Calculated properties

Experiment gives Lu2Si2O7 (C2/m) a volume of 12.51 Å³/atom (293 K, diffraction). MACE-MPA-0 (machine-learned potential) predicts that cubic lutetium pyrosilicate (space group #227) has a volume of 9.9 Å^3/atom.
Tersoff (force field) predicts that rhombohedral Ge₉Si (space group #160) (biaxial ε∥ = -2.4%, (0001) plane) has a volume of 21.5 Å^3/atom.
Experiment gives Na3MnCPO7 (P21/m) a volume of 12.01 Å³/atom (300 K, diffraction). MACE-MPA-0 (machine-learned potential) predicts that sidorenkite (Na₃MnCPO₇) has a volume of 12.6 Å^3/atom.
Experiment gives Sr (Fm-3m) a volume of 56.32 Å³/atom (diffraction). DFT (PBEsol) predicts that hcp Sr (space group P63/mmc) has a volume of 52.3 Å^3/atom.
PET-OMat-S (machine-learned potential) predicts that orthorhombic BaPbZr₂O₆ (space group #25) has a volume of 15.1 Å^3/atom.
Measurements on CdS (P63mc) at ambient pressure find a volume of 25.12 Å³/atom (diffraction). rev-vdW-DF2 gives wurtzite cadmium sulfide (space group #186) (at 1 gigapascals) a volume of 25.7 Å^3/atom.
SevenNet-l3i5 (machine-learned potential) predicts that orthorhombic IrNi₃Si₄ (space group #26) has a volume of 12.9 Å^3/atom.
rigid-ion Morse (force field) gives Ba2ZrTiO6 (space group P4/mmm) (-2% uniaxial strain along [110]) a volume of 13.7 Å^3/atom.
Experiment gives unstrained TiO2 (P42/mnm) a volume of 10.39 Å³/atom (300 K, diffraction). DFT (r2SCAN) predicts that rutile TiO2 (space group P42/mnm) (-1.5% biaxial strain in the (001) plane) has a volume of 10.2 Å^3/atom.
DFT (PBEsol) gives TaNbSb2 (space group P1) (Imm2 order) a volume of 20.7 Å^3/atom.
CHGNet 0.3.0 (machine-learned potential) gives hexagonal NbWIr₆ (space group #187) a volume of 15.0 Å^3/atom.
DFT (PBEsol) gives Ga4Sb3Bi (space group P1) (Cm order with 42% unlike pairs) a volume of 29.3 Å^3/atom.
MACE-MPA-0 (machine-learned potential) gives WMoGeSi3 (space group Amm2) (+1% uniaxial strain along [100]) a volume of 14.0 Å^3/atom.
PET-OMat-S+D3(BJ) (machine-learned potential) predicts that Mo2S2SeTe (space group P3m1) (+2.4% biaxial strain in the (0001) plane) has a volume of 20.1 Å^3/atom.
DFT (PBE) predicts that tetragonal FeCo₆Pt₇ (space group #123) (at 10 gigapascals) has a volume of 13.1 Å^3/atom.
DFT (r2SCAN) predicts that orthorhombic RbTa₂O₅ (space group #65) has a volume of 12.7 Å^3/atom.